First-principles data

NbON (space group C2/m) | DD-r2SCANH with spin-orbit coupling | calculated band gap 2.80 eV [experimental value: NbON (P21/c): band gap 2.1 eV (film)]
Sn3TaS2 (space group R3m) | optB86b-vdW | formation enthalpy -0.59 eV atom⁻¹
PbLuInS4 (space group Pnma) | DFT (r2SCAN) | calculated lowest direct bandgap 2.20 eV
HfO(SO4) (space group Cmcm) | r2SCAN+D4 | calculated band gap 4.87 eV
TiMo2NiB3 (space group Cmcm) | r2SCAN+rVV10 | net magnetization 0.00 μ_B/atom
VNi4P16 (space group C2/c) | DFT (r2SCAN) | quasi-static Q_LSPR (−ε_1/ε_2) at 633 nm 0.00 | power reflection coefficient at 633 nm 51 % | daylight transmittance at a film thickness of 10 nm 18 % | ΔR between polarizations at 633 nm 7 points | ratio of the second-largest to the largest principal plasma energy 0.86 | imaginary part of the interband dielectric function averaged over 800–2500 nm 25.9
GaCrO3 (space group R3c) | r2SCAN+U | formation enthalpy -2.26 eV atom⁻¹
CsBrF4 (space group Immm) | r2SCAN+rVV10 | calculated band gap 3.76 eV